Calculated properties

| Compound | Space group | System | measured | Functional | Remark | Result |
|---|---|---|---|---|---|---|
| PbO | P213 | - | - | r2SCAN | without LO-TO splitting | highest-frequency Γ mode without LO–TO splitting 402 1/cm |
| Ba₅P₄ (barium phosphide) | Cmce, No. 64 | +1.5% biaxial strain in the (001) plane | - | r2SCAN | - | maximum first-shell bond length around barium 4.046 angstrom; strain perpendicular to the (001) plane -0.866 % |
| YPt2Au3 | Imm2 | - | - | PBEsol | - | mean atomic volume 18 Å³ per atom |
| 3R-cuprous aluminate | - | +1% biaxial strain in the (10-10) plane | - | PBE0 | - | calculated smallest direct gap 4.832 eV |
| Y2CrN | R-3m | - | - | PBEsol | without LO-TO splitting | highest-frequency Γ mode without LO–TO splitting 370 1/cm |
| Zn2SnSe4 | I-4 | - | - | RS-DDH | - | calculated smallest direct gap 1.750 eV |
| Ru-Pt-Zn-Al compound RuPtZnAl | F4̄3m, No. 216 | - | - | N12 | - | ΔH_f -0.6 eV per atom |
| KS₈ (potassium sulfide) | I4/mmm, No. 139 | - | - | r2SCAN | - | ρ_calc 1.815 g/cm3; avg. NN distance r_NN 2.060 angstrom; unit-cell edge length a 7.205 angstrom; c-axis length 10.42 angstrom; average S-site bond length (first coordination sphere) 1.912 angstrom |
| Hf₅AlC₂ (hafnium aluminum carbide) | P6̄m2, No. 187 | - | - | r2SCAN | - | calculated energy band gap 0.0 eV |
| BeCdSe2 | Cm | at 1 GPa | - | PBEsol | without LO-TO splitting | highest-frequency Γ mode without LO–TO splitting 512 1/cm |
| CuZnAs (copper zinc arsenide) | P6₃mc, No. 186 | +1.6% biaxial strain in the (11-20) plane | - | PET-MAD-S 1.6 (machine-learned potential) | without LO-TO splitting | highest-frequency Γ mode without LO–TO splitting 228 1/cm |
| LaLuO3 | Pnma | -1% uniaxial strain along [100] | LaLuO3 (Pnma): optical gap = 5.6 eV (at an unstated temperature, on a single crystal) | HSEsol | - | calculated smallest direct gap 6.235 eV |